DFT results

## LiOH·H2O [C2/m]
optB86b-vdW results
energy of formation: -1.29 eV/atom
experiment: LiOH(H2O) (monoclinic, C2/m): formation enthalpy = -1.37 eV/atom

## Mg2SeBr2 [#166]
HSE06+D3 results
calculated band gap: 4.09 eV

## LiCaN [#189]
DFT-r2SCAN results
bulk modulus: 87 GPa

## Sr(ClO3)2 [Fdd2]
r²SCAN+rVV10 results
volume: 15.0 Å³/atom

## Sc2TiFeRh4B2 [#127]
DFT-r2SCAN results
density: 8.08 g/cm³
energy above competing phases: 42 meV/atom
cohesive energy: 6.00 eV/atom
states at Fermi level: 0.22 per eV per atom

## Li3CuO3 [#136]
DFT-HSE06 results
calculated least direct gap: 3.08 eV

## Fe2Hf5O13 [P2/m]
DFT-PBE results
largest atomic moment: 3.21 μB
magnetisation: 0.00 T
lead of parallel spins over the best other order: -518.1 meV per magnetic atom

## LiGaH4 [I41/amd]
r²SCAN, from the elastic constants results
longitudinal sound speed of a polycrystal: 4.00 km/s
shear sound speed of a polycrystal: 2.23 km/s
Debye temperature from the elastic constants: 331 K

## nickel orthotellurate [#148]
DFT-r2SCAN results
largest atomic moment: 1.63 μB
magnetisation: 0.00 T
lead of parallel spins over the best other order: -21 meV per magnetic atom
experiment: Ni3TeO6 (R3): ordered moment = 1.93 μB (for Ni, 1.5 K, neutron powder diffraction)

## rubidium stannate [#63]
r²SCANh results
calculated least direct gap: 3.85 eV
density: 4.92 g/cm³
energy above competing phases: -41 meV/atom

## GeAs4Te7 [C2/m]
optB86b-vdW results
energy of formation: 0.03 eV/atom

## InS [C2/m]
DFT-PBE results
net moment: 0.00 μB/atom